Simulation summary

We ran r2SCAN on an ordered InP₀.₄As₀.₆(100) slab (I-4m2) (4.2 Å thick layer) and found that its computed band gap is 1.87 eV. Measurements on InP0.4As0.6 (alloy, F-43m) find a band gap of 0.79 eV (film, 77 K, photoluminescence). When a Zr₂NbBi(110) slab (P4/mmm) (12.9 Å thick layer) is calculated with HSE06, the computed band gap is 0.00 eV. We ran rev-vdW-DF2 on an atomically thin sheet of In₂Ga₄Te₃Se₃ (Cm) (2L) and found that its computed band gap is 1.01 eV. When Pd3Au3Ga2 (P-62m) is calculated with PBEsol, the computed band gap is 0.00 eV. When FrK₂AgAu₂Bi₂ (C2/m) is calculated with PBEsol, the computed band gap is 0.59 eV. When Y₂FeAl₄Ga₂ (I4/mmm) is calculated with HSE06, the computed band gap is 0.00 eV. We ran HSE06 on a (100)-oriented film of Mg₃Hf₂TiN₆ (ca. 13 Å thick, in the ordered crystal's own setting, outermost Mg sites occupied by Mn) and found that its computed band gap is 0.00 eV. We ran LDA on Mo₂VSnS₈ (Imm2) and found that its computed band gap is 0.00 eV.